First-principles data

Cd1 O3 Zn2 (space group Imm2, No. 44), +0.75% (001) biaxial strain / optB86b-vdW / calculated band gap: 0.16 eV
YLuAl2O6 (space group P-3m1) / LDA / conduction-band effective mass: 0.38 m_e
Mg1 S2 Zn1 (space group P4/mmm, No. 123) / SevenNet-0 (machine-learned potential) / second-order elastic constant C44: 46.79 GPa / Hill-averaged Poisson ratio: 0.289 / longitudinal wave speed cL in a polycrystal: 5.802 km/s / transverse elastic wave velocity in the polycrystal: 3.160 km/s / Debye temperature from elastic constants: 405.6 K
Al2 As1 B2 N3 (space group P3m1, No. 156) / PBE+D3(BJ) / ρ_calc: 3.027 g cm⁻³ / average nearest-neighbor distance ⟨dNN⟩: 1.806 Å / unit-cell parameter a: 2.897 Å / c lattice constant: 29.07 Å / mean As-site bond distance (CN = 3): 2.344 Å
Ce3 O8 Zr1 (space group C2/m, No. 12), external pressure of 5 GPa / HSE06 / calculated band gap: 3.76 eV
Al2GaNSb2 (space group P3m1) / r2SCAN / enthalpy of formation: 0.03 eV atom⁻¹
PdMn (space group P-3m1) / PBEsol (remark: doubtful) / near-Fermi-level density of states (DOS, window half-width ≈ 0.2 eV): 1.167 states/eV per atom / average Fermi velocity: 3.130 10⁵ m/s
Ca2 Mn1 O6 Zn1 (space group P4/mmm, No. 123) / LDA / magnetic moment per atom: 0.17 μB/atom
Co1 Ge1 Ni1 Si1 (space group P2₁/m, No. 11), cell parameters taken from PtNiGeSi / PBE / near-Fermi-level density of states (DOS, window half-width ≈ 0.2 eV): 0.435 states/eV per atom
MnNBr (space group P-6m2) / rVV10 (remark: not the ground state) / unit-cell parameter a: 3.541 Å / c lattice constant: 10.44 Å / ρ_calc: 4.360 g cm⁻³ / average nearest-neighbor distance ⟨dNN⟩: 2.131 Å / shortest bond length from Mn to its first coordination sphere: 2.145 Å / longest Mn–neighbour distance in the first coordination sphere: 2.681 Å
Ge1 Si1 (space group Pmm2, No. 25), +1.5% (001) biaxial strain / r2SCAN / mean atomic volume: 21.9 Å³/atom
Ge1 Si4 Sn1 (space group P3m1, No. 156) / r2SCAN / enthalpy of formation: 0.10 eV atom⁻¹
Fe4 Ta1 Y1 (space group P-6m2, No. 187), FM / r2SCAN (remark: doubtful: it includes the strain energy of another functional's geometry) / enthalpy of formation: 0.04 eV atom⁻¹
Mo5 Nb2 Ti1 (space group Cm, No. 8), -1.6% (001) biaxial strain / LDA / near-Fermi-level density of states (DOS, window half-width ≈ 0.2 eV): 0.654 states/eV per atom
Co1 Cu1 S2 (space group P-6m2, No. 187) / PBE / enthalpy of formation: -0.10 eV atom⁻¹
Cd3 In1 (space group I4/mmm, No. 139), external pressure of 8 GPa / PBE / mean atomic volume: 20.7 Å³/atom
Mn2PCl (space group P3m1) / r2SCAN / magnetic moment per atom: 0.02 μB/atom
Cd1 Ge1 O2 (space group P4mm, No. 99), external pressure of 1 GPa / r2SCAN+rVV10 / mean atomic volume: 13.5 Å³/atom
CaZnO2 (space group R3m), R3m order with 38% unlike pairs / r2SCAN / ρ_calc: 4.937 g cm⁻³ / average nearest-neighbor distance ⟨dNN⟩: 2.238 Å / unit-cell parameter a: 3.225 Å / c lattice constant: 61.60 Å
O8 Ru3 Ti1 (space group Immm, No. 71), +1.6% (001) biaxial strain / PBE+D2 / near-Fermi-level density of states (DOS, window half-width ≈ 0.4 eV): 0.699 states/eV per atom
Bi1 Cu2 O8 V3 (space group P-1, No. 2) / r2SCAN / magnetic moment per atom: 0.21 μB/atom
aluminum (Al) (space group I4/mmm, No. 139) / PET-OMAD-S (machine-learned potential) / mean atomic volume: 16.7 Å³/atom [measured: Al (Fm-3m): volume = 16.60 Å³/atom (diffraction)]
Ge2 Hf1 O6 Zr1 (space group Pmm2, No. 25), external pressure of 3 GPa / rSCAN / calculated band gap: 1.63 eV
zinc-blende scandium nitride, external pressure of 4.5 GPa / PBEsol / mean atomic volume: 13.8 Å³/atom [measured: ScN (Fm-3m) at ambient pressure: volume = 11.39 Å³/atom (diffraction)]
ZrSnO4 (space group Cmmm) / LDA / calculated minimum direct band gap: 2.234 eV
Ba3Ge2 (space group P43212) / PET-OMAD-S (machine-learned potential) / second-order elastic constant C44: 20.62 GPa / Hill-averaged Poisson ratio: 0.273 / longitudinal wave speed cL in a polycrystal: 3.032 km/s / transverse elastic wave velocity in the polycrystal: 1.695 km/s / Debye temperature from elastic constants: 175.3 K
Au1 Bi1 Cu1 Sn1 (space group P3m1, No. 156) / PET-MAD-S 1.6 (machine-learned potential) / enthalpy of formation: -0.01 eV atom⁻¹
Mg2 O6 Si1 Sn1 (space group Cm, No. 8) / r2SCAN (remark: doubtful) / unit-cell parameter a: 13.35 Å
germanium monosulfide (GeS), two-dimensional crystal / PBEsol / E_vac − E_CBM: 3.31 eV
Co1 Mn1 P1 (space group P-62m, No. 189) / PBE / enthalpy of formation: -0.61 eV atom⁻¹
CaCu5-type LaCu₅ / PBEsol / mean atomic volume: 15.2 Å³/atom
Pb2 S1 Se1 (space group R-3m, No. 166), external pressure of 2 GPa / WC / calculated band gap: 0.22 eV [measured: PbS0.5Se0.5 (alloy, Fm-3m) at ambient pressure: band gap = 0.33 eV (300 K)]